First-principles data

Q: What does r²SCAN give for RbGe (space group P-43n)?
A: The volume per atom is 36.3 Å³ per atom.
In the lab, it shows a volume of 35.92 Å³/atom (296 K, diffraction).

Q: What does the Wannier-Mott model (on r2SCAN's masses and permittivity) give for BaIn4Te7 (space group Pmn21) (remark: by the Wannier-Mott model)?
A: The calculated electron–hole binding energy counted in the optical gap E_opt is 0.06 eV.

Q: What does PBEsol+DMFT at 600 K with a fixed double counting give for Mn2AlN (space group No. 194) (double counting: fixed, bands: pbesol, kelvin: 600)?
A: The minimum of the magnetic-ion character at the VBM and at the CBM (DMFT, 0 if gapless or if the gap is set by a wide band) is 0.00 %.

Q: What does r²SCAN give for Cu5O2(AsO4)2 (space group P-1)?
A: The ρ is 5.32 g/cc, the energy relative to the most stable decomposition products is 15 meV atom⁻¹ and the E_coh is 4.14 eV atom⁻¹.

Task: estimate the r2SCAN+rVV10 result for ScAsSe (space group No. 129).
Answer: volume per atom 19.4 Å³ per atom

Task: estimate the r²SCAN result for the (10-14) surface of dolomite-type BaTi(BO3)2 (space group R-3).
Answer: γ_surf 0.64 J/m^2

Q: What does r²SCAN give for Zr6Ni2N (space group No. 12)?
A: The calculated bandgap energy is 0.00 eV.

Task: estimate the G₀W₀@r2SCAN result for CaMgGeO4 (space group Pnma).
Answer: calculated direct–fundamental quasiparticle gap difference (G₀W₀, electron–hole interaction neglected) 0.02 eV

Task: estimate the PBEsol+DMFT at 600 K with a fixed double counting result for Gd2CoSn4 (space group No. 38).
Answer: minimum of the magnetic-ion character at the VBM and at the CBM (DMFT, 0 if gapless or if the gap is set by a wide band) 0.00 %

Q: What does HSE06 give for chalcopyrite copper gallium selenide?
A: The calculated bandgap energy is 1.36 eV.
Measurements on it find a band gap of 1.65 eV (chalcopyrite).

Task: estimate the r²SCAN result for the (001) surface of Cs2AgF4 (space group Cmce).
Answer: γ_surf 0.23 J/m^2

Q: What does r²SCAN give for Y2GaSn (space group No. 11)?
A: The H2 mass uptake (step 1) is 0.14 %.